{"compound": "monoclinic CH5NS2", "space_group": "Pc", "system": "under 4 GPa", "method": "r²SCAN+D3(BJ)", "theoretical E_g (direct) [eV]": 1.481}
{"compound": "orthorhombic lithium tetraselenophosphate", "space_group": "Pmn2_1", "system": "(010)-plane biaxial strain: -1.6%", "method": "HSE06", "theoretical E_g (direct) [eV]": 2.965, "strain-induced change in total energy [meV per atom]": 1.564, "⟨σ_∥⟩ (tension positive) [GPa]": -0.676}
{"compound": "rhombohedral In2ZrI6", "space_group": "R-3", "method": "DSH", "theoretical E_g (direct) [eV]": 2.318}
{"compound": "trigonal NaAgBaFeV2O8", "space_group": "P3m1", "system": "(0001)-plane biaxial strain: +1%", "method": "HSE06", "remark": "doubtful: a missing or small moment may come from starting with too little spin, or none", "theoretical E_g (direct) [eV]": 3.250}
{"compound": "trigonal Hf2ZrSe4Te2", "space_group": "P-3m1", "system": "(0001)-plane biaxial strain: +1.5%", "method": "HSE03", "remark": "doubtful: the smearing may have much effect on the result", "theoretical E_g (direct) [eV]": 0.682}
{"compound": "monoclinic MgCu2SiTe3S", "space_group": "Pc", "method": "r²SCAN", "theoretical E_g (direct) [eV]": 1.200}
{"compound": "orthorhombic C2Cl4N3P", "space_group": "Cmcm", "system": "under 1.5 GPa", "method": "rVV10", "theoretical E_g (direct) [eV]": 3.379}
{"compound": "C4H6Cl10Si4", "space_group": "P-1", "method": "DD-RSH-CAM", "theoretical E_g (direct) [eV]": 8.684}
{"compound": "monoclinic NaO2I", "space_group": "C2/c", "method": "HSEsol", "theoretical E_g (direct) [eV]": 1.924, "50th-percentile optical transition energy [eV]": 6.221}
{"compound": "MgGeTeO6", "space_group": "P312", "method": "LDA", "theoretical E_g (direct) [eV]": 2.874}
{"compound": "alpha-lead(II) oxide", "space_group": "P4/nmm", "method": "PBE0-1/3", "theoretical E_g (direct) [eV]": 4.475, "experimental value": "smallest direct gap = 2.84 eV (300 K, optical absorption)"}
{"compound": "C14H4Se12", "space_group": "P-1", "method": "optB88-vdW", "theoretical E_g (direct) [eV]": 0.947}
{"compound": "SnPtS4", "space_group": "P3m1", "system": "-3% biaxial strain in the (0001) plane, other dimensions held", "method": "rev-vdW-DF2", "theoretical E_g (direct) [eV]": 1.451}
{"compound": "rhombohedral Ga3AlN3P", "space_group": "R3m", "system": "(0001)-plane biaxial strain: -0.5%", "method": "HSE06", "theoretical E_g (direct) [eV]": 0.905, "strain-induced change in total energy [meV per atom]": 0.799, "⟨σ_∥⟩ (tension positive) [GPa]": -1.702}
{"compound": "monoclinic MgCd3Zn2S6", "space_group": "Cm", "method": "r²SCAN", "theoretical E_g (direct) [eV]": 2.092}
{"compound": "delafossite YCuO2", "space_group": "R-3m", "system": "(0001)-plane biaxial strain: +2%", "method": "HSE06", "theoretical E_g (direct) [eV]": 4.015, "directionally averaged hole effective mass (harmonic mean) [m0]": 2.588, "strain-induced change in total energy [meV per atom]": 7.069, "⟨σ_∥⟩ (tension positive) [GPa]": 3.911}
{"compound": "alpha-CF4", "space_group": "C2/c", "system": "+0.5% biaxial strain in the (001) plane", "method": "GW (G0W0@r²SCAN)", "theoretical E_g (direct) [eV]": 14.67}
{"compound": "monoclinic CaMg2S3", "space_group": "C2/m", "method": "HSE06", "theoretical E_g (direct) [eV]": 4.539, "directionally averaged hole effective mass (harmonic mean) [m0]": 0.514, "shear modulus (VRH average) [GPa]": 46.97, "VRH-averaged elastic modulus E [GPa]": 115.6, "isotropic Poisson ratio (VRH)": 0.231, "v_L (polycrystal) [km s⁻¹]": 7.122}
{"compound": "Pb3CdTe4", "space_group": "R-3m", "system": "+2.4% biaxial strain in the (0001) plane, other dimensions held", "method": "r²SCAN", "theoretical E_g (direct) [eV]": 1.101}
{"compound": "tetragonal BaSnZrTiO6", "space_group": "P4mm", "method": "r²SCANh", "theoretical E_g (direct) [eV]": 3.164}
{"compound": "monoclinic Ga7AlAs2Sb6", "space_group": "Pm", "system": "(001)-plane biaxial strain: +0.8%", "method": "M05-2X", "theoretical E_g (direct) [eV]": 2.532}
{"compound": "C28H32HgO9", "space_group": "C2", "method": "LDA", "theoretical E_g (direct) [eV]": 2.021}
{"compound": "rhombohedral MgZnSSe", "space_group": "R3m", "method": "HSE06", "theoretical E_g (direct) [eV]": 2.803}
{"compound": "ScIn2Al2As5", "space_group": "R3m", "method": "PBEsol", "theoretical E_g (direct) [eV]": 0.439}